First-principles data

* CuGaSe₂ (Pm, No. 6), at 0.5 GPa: PET-OMAD-S+D3(BJ) (machine-learned potential) average volume per atom 18.6 Å³/atom; vs measured: CuGaSe2 (I-42d) at ambient pressure: volume 21.76 Å³/atom (293 K, diffraction)
* PtSi₄C₄Sn (P3m1, No. 156), +0.5% biaxial strain in the (11-20) plane: PET-OMat-S (machine-learned potential) average volume per atom 13.1 Å³/atom